We ran GGA-PBE on NbMoRu6 (space group P4/mmm) (+2% biaxial strain in the (001) plane) and found that its density of states within about 0.2 eV of the Fermi energy is 1.101 states/eV per atom, its energy relative to the unstrained structure is 13.10 meV atom⁻¹ and its average in-plane stress (tensile positive) is 7.073 GPa.
We ran PET-MAD-S 1.6+D3(BJ) (machine-learned potential) on KSrCO₃F (space group #187) (ε_[0001] = -0.75%, uniaxial) and found that its volume per atom is 15.7 Å³/atom. In the lab, unstrained KSrCO3F (P-6m2) shows a volume of 16.07 Å³/atom (293 K, diffraction).
We ran PET-MAD-S 1.6 (machine-learned potential) on Sn₃PbSi (space group #160) and found that its minimum optical phonon frequency ω_min at the Γ point (imaginary modes negative) is 21.09 1/cm.
When a two-dimensional crystal of In₆TeSSe₄ is calculated with r²SCAN (remark: doubtful), the conduction band minimum below the vacuum level is 4.17 eV.
We ran revPBE on CrNbVN₃ (space group #190) and found that its density of states within about 0.4 eV of the Fermi energy is 0.374 states/eV per atom, its spin polarisation of the electronic states near the Fermi level is 49.37 % and its maximum local spin moment is 1.605 μB.
When BiSbSTe₂ (space group #160) is calculated with DFT-LDA (remark: doubtful: it includes the strain energy of another functional's geometry), the ΔHf is -0.25 eV/atom.
We ran GGA-PBEsol on MgSc₇ (space group #187) (biaxially strained by +2.4% in the (0001) plane, cell otherwise fixed) and found that its density of states within about 0.2 eV of the Fermi energy is 1.935 states/eV per atom.
We ran GGA-PBE on ZrVMn (space group #74) (ε_[010] = +1.5%, uniaxial) and found that its distance from Mn to its farthest first-shell neighbor is 2.527 angstrom and its mean strain normal to the load axis is -0.501 %.
When Zn₂SnSiO₆ (space group #14) is calculated with rigid-ion Morse (force field) (remark: without LO-TO splitting), the ω_max(Γ) is 860 1/cm.
When NiAs-type SnCu (uniaxially strained by +1% along [0001], zero transverse strain) is calculated with PBEsol+D3(BJ), the density of states within about 0.2 eV of the Fermi energy is 0.325 states/eV per atom and the average band velocity magnitude at EF is 11.10 10⁵ m/s.
When Zr₄PtZn (space group #12) (+2% biaxial strain parallel to (001)) is calculated with MACE-MPA-0 (machine-learned potential), the energy relative to the unstrained structure is 8.375 meV atom⁻¹ and the average in-plane stress (tensile positive) is 3.136 GPa.
When HfTi₄Se₁₀ (space group #164) (-1.2% biaxial strain parallel to (0001)) is calculated with SCAN, the density of states within about 0.4 eV of the Fermi energy is 0.238 states/eV per atom.
When hcp Co is calculated with DFT-LDA, the total magnetic moment per atom is 1.55 μ_B/atom. In experiments on it, the saturation moment per atom is 1.7 μB (bulk).
When LiVF3 (space group R-3) (+0.5% biaxial strain in the (0001) plane) is calculated with GGA-PBEsol, the lattice constant a is 4.853 angstrom, the lattice constant c is 15.01 angstrom, the theoretical density is 3.739 g/cm3, the mean nearest-neighbour (NN) spacing is 1.935 angstrom, the shortest Li–X distance (X in the first shell) is 1.904 angstrom and the distance from Li to its farthest first-shell neighbor is 2.129 angstrom.
We ran r²SCAN on Li₂IrOsO₆ (space group #146) and found that its theoretical bandgap is 0.00 eV.
We ran MACE-MPA-0 (machine-learned potential) on PbSi₄C₄Sn (space group #44) and found that its minimum optical phonon frequency ω_min at the Γ point (imaginary modes negative) is 50.90 1/cm.
When Ru₆PbGe (space group #187) is calculated with r²SCAN, the total magnetic moment per atom is 0.60 μ_B/atom.
We ran r²SCAN on SiO₂ (space group #152) (+2.4% biaxial strain parallel to (0001)) (remark: without LO-TO splitting) and found that its ω_max(Γ) is 1168 1/cm. Experimentally, unstrained SiO2 (P3221) has a highest zone-centre phonon of 1157 cm⁻¹ (1.5 K, infrared reflectivity fit).
When ZrTi₂CoSi₄ (space group #25) is calculated with PET-OMat-S (machine-learned potential), the volume per atom is 15.1 Å³/atom.
We ran r²SCAN on HfTaN (space group #6) (Pm site ordering, fraction of unlike pairs = 50%) and found that its density of states within about 0.4 eV of the Fermi energy is 0.314 states/eV per atom.
When Ti₃Te₄ (space group #12) (-0.5% biaxial strain parallel to (001)) is calculated with GGA-PBE, the volume per atom is 24.0 Å³/atom.
We ran HSE03 on K₂SbNbO₆ (space group #25) and found that its theoretical minimum vertical band gap is 2.917 eV.
When yellow TlI is calculated with DFT-LDA, the K0 is 23 GPa. As measured, it has a bulk modulus of 17.1 GPa.
When Sb₃AgSn (space group #8) is calculated with DFT-LDA (remark: doubtful: it includes the strain energy of another functional's geometry), the ΔHf is 0.16 eV/atom.